Q: What does r2SCAN+rVV10 give for Hf2Y3CsO9 in R-3m, #166?
A: The formation energy is -3.6 eV/atom.

Task: estimate the r²SCAN result for the PbIn6HfB8O24(01-15) surface in R-3, #148.
Answer: surface formation energy 1.0 J/m2

Q: What does the study of a defect (r2SCAN, against HSE06's band edges, with one trapped carrier's self-interaction removed) give for a K substitutional on Ba in ZnBa3O4 in R-3c, #167?
A: The defect formation energy E_f (E_F at midgap, most favorable chemical potentials) is -0.65 eV.

Q: What does GGA-PBEsol give for TaTi3LaN5 in Pmmn, #59?
A: The bulk elastic modulus is 249 GPa.

Task: estimate the r²SCAN result for Mg2GeSeBrCl3 in P-3m1, #164.
Answer: modulus of elasticity in shear 10 GPa and E 24 GPa

Q: What does r²SCAN give for Hf6BaN9 in R-3, #148?
A: The bulk elastic modulus is 118 GPa.

Q: What does PBE0 give for t-zirconium(IV) oxide?
A: The volume per atom is 11 Å³/atom.
Experimentally, it has a volume of 11.13 Å³/atom (diffraction).

Task: estimate the r²SCAN result for MgSrB2O5 in C2/c, #15.
Answer: density 3.67 g/cm³, energy above the convex hull of competing phases 13 meV per atom and E_coh per atom 6.26 eV/atom
Experimentally, MgSrB2O5 (P21/c) has a density of 3.499 g/cm³ (calculated from X-ray cell, X-ray diffraction).

Task: estimate the HSEsol result for Lu12Zr11PO41N in Cm.
Answer: density 6.32 g/cm³ and energy above the convex hull of competing phases 145 meV per atom

Q: What does r²SCAN give for wittichenite Cu3BiS3?
A: The magnetic moment is 0.0 μB/atom.

Q: What does r2SCAN+rVV10 give for GdCsO2 in P63/mmc, #194?
A: The modulus of elasticity in shear is 43 GPa and the E is 110 GPa.

Task: estimate the r²SCAN result for molybdenum sulfoselenide (MoSeS) in P3m1, #156.
Answer: ε_elec from r2SCAN 12.53

Task: estimate the r²SCAN result for the AlBaGe(10-11) surface in P-6m2, #187.
Answer: surface formation energy 0.6 J/m2

Task: estimate the r2SCAN+rVV10 result for strontium tungsten oxide (SrWO4) in P21/c, #14.
Answer: density 6.05 g/cm³, energy above the convex hull of competing phases 73 meV per atom and E_coh per atom 6.47 eV/atom
Experiment gives SrWO4 (scheelite, I41/a) a density of 6.354 g/cm³.

Task: estimate the r²SCAN result for Pd7RuSi4 in P-43m, #215.
Answer: magnetic moment 0.0 μB/atom

Q: What does r2SCAN+U give for Fe2MgO3 in C2/c, #15?
A: The site magnetic moment (max.) is 3.38 Bohr magnetons, the spontaneous magnetization is 0.00 T and the energetic preference for ferromagnetism over the lowest-lying alternative ordering is -54 meV per magnetic atom.

Task: estimate the HSE result for U2Ba2O7 in Fd-3m, #227.
Answer: computed band gap 2.3 eV

Q: What does DD-r2SCANH with spin-orbit coupling give for GeSi2O6 in C2, #5?
A: The bandgap difference (lowest direct − fundamental, DD-r2SCANH) is 0.13 eV.

Q: What does r²SCAN give for Bi3RhMg4Na4 in C2/m, #12?
A: The density is 4.70 g/cm³, the energy above the convex hull of competing phases is 166 meV per atom and the E_coh per atom is 2.30 eV/atom.

Task: estimate the r2SCAN+U result for the VCr5Ba6O24(001) surface in P21/m, #11 (on: anion).
Answer: E_ads(H) on an anion -2.89 eV

Q: What does r²SCAN give for the (100) surface of CrCoB in Pnma?
A: The surface formation energy is 3.0 J/m2.

Q: What does r²SCAN give for the zircon-type dysprosium orthovanadate(100) surface (on: cation)?
A: The energy of adsorption of H2O at a metal or metalloid ion site is -0.90 eV, the energy of adsorption of NH3 at a metal or metalloid ion site is -1.00 eV and the H2O adsorption energy minus NH3 adsorption energy on a metal/metalloid cation is 0.11 eV.

Task: estimate the LDA result for Al2TiGe in I4/mmm, #139.
Answer: density 4.85 g/cm³, energy above the convex hull of competing phases 3 meV per atom and D(E_F) 0.49 per eV per atom

Q: What does HSEsol give for K5AgPb3I12 in Pm?
A: The volume per atom is 46 Å³/atom.

Q: What does r²SCAN give for Ir4LaCsSi4 in P4/nmm, #129?
A: The volume per atom is 21 Å³/atom.

Q: What does r²SCAN give for K3AlO3 in C2/m?
A: The modulus of elasticity in shear is 17 GPa and the E is 46 GPa.

Task: estimate the HSE result for Al8Mg8LaSr2CsN16 in I4/m, #87.
Answer: computed band gap 2.8 eV

Task: estimate the r²SCAN result for HfW2C3 in P63/mmc.
Answer: magnetic moment 0.0 μB/atom

Q: What does r²SCAN give for the SnIn2Ni2(10-12) surface in P3m1, #156 (ISPIN = 1)?
A: The surface formation energy is 0.9 J/m2.

Task: estimate the r²SCAN result for Pt5Ni2Co2 in P4/mmm, #123.
Answer: formation energy -0.1 eV/atom

Task: estimate the r²SCAN result for Sc6Ge2VS6 in Fm-3m, #225.
Answer: site magnetic moment (max.) 2.29 Bohr magnetons, spontaneous magnetization 0.00 T, modulus of the electron spin polarization P(E_F) 0.00 % and energetic preference for ferromagnetism over the lowest-lying alternative ordering -11 meV per magnetic atom

Q: What does r²SCAN give for RuAl3O6 in P2, #3?
A: The formation energy is -2.7 eV/atom.